DFT results

- AgNO2 [Imm2, no. 44], -1.2% uniaxial strain parallel to [100]: HSE06@PBE calculated smallest direct gap 3.245 eV
- CdHg2Te3 [C2], -1.5% uniaxial strain along [100]: HSE06@PBE calculated smallest direct gap 1.432 eV
- α-CsSnI3, +1% uniaxial strain parallel to [001]: DFT-HSE06 calculated smallest direct gap 0.832 eV
- Al2B3N5 [C2, no. 5]: PBE0@PBE calculated smallest direct gap 5.798 eV
- LaYS3 [P3m1], +1.2% uniaxial strain along [0001]: GW (G0W0 from PBE) calculated smallest direct gap 3.288 eV; vs experiment: unstrained LaYS3 (P21/m): band gap = 2.0 eV (at an unstated temperature)
- Ge5Si9 [R3m, no. 160], -1.5% uniaxial strain parallel to [0001]: revTPSS calculated smallest direct gap 0.812 eV
- SnSiO4 [P21, no. 4], cell parameters taken from GeSiO4: DFT-PBE calculated smallest direct gap 2.584 eV
- rock salt BaTe [Fm-3m, no. 225], +3.6% uniaxial strain parallel to [001]: GW (G0W0 from PBE) calculated smallest direct gap 2.892 eV
- KLiH2S2 [P-4m2, no. 115], at 16 gigapascals: GW (G0W0 from LDA) calculated smallest direct gap 3.461 eV
- vacancy-ordered double perovskite Cs2SnBr6: HSE06@PBE calculated smallest direct gap 2.469 eV
- LuYAl2O6 [P4/mmm, no. 123]: DFT-HSE06 calculated smallest direct gap 5.210 eV
- Mg4SSeTe2 [Pm, no. 6]: DFT-PBEsol calculated smallest direct gap 1.559 eV
- Ga3Al3NAs5 [Pmm2, no. 25], (001) plane strained biaxially by +1.6%: DFT (LDA) calculated smallest direct gap 0.506 eV
- In4Se3S [P3m1, no. 156], under +4.5% shear between [11-20] and [0001]: PBE0@PBE calculated smallest direct gap 1.820 eV
- rock salt BaO: DFT-PBE calculated smallest direct gap 2.105 eV; vs experiment: smallest direct gap = 3.98 eV (NaCl type, single crystal, 2 K, direct gap at X point)
- GaAlAs2 [P3m1, no. 156]: DFT-PBE calculated smallest direct gap 0.600 eV
- zinc blende InP: PBE0@PBE calculated smallest direct gap 1.736 eV; vs experiment: band gap = 1.35 eV (300 K)
- RbAuSe [Cmcm, no. 63], (001) plane strained biaxially by +4.5%: GW (G0W0 from PBE) calculated smallest direct gap 3.163 eV
- In2GaSe2S [Cm]: DFT (LDA) calculated smallest direct gap 0.393 eV
- AlInO3 [R32]: DFT-HSE06 calculated smallest direct gap 4.542 eV
- InGaS2, 2D sheet: DFT-PBEsol calculated smallest direct gap 2.153 eV
- Ca2SeTe [R-3m, no. 166], (10-10) plane strained biaxially by -3%: HSE06@PBE calculated smallest direct gap 3.192 eV
- GaAl2P2As [Imm2, no. 44], under +1.5% shear between [001] and [100]: DFT-PBEsol calculated smallest direct gap 1.454 eV
- GaAl2P3 [I-4m2], +2% biaxial strain in the (100) plane: GW (G0W0 from PBEsol) calculated smallest direct gap 2.472 eV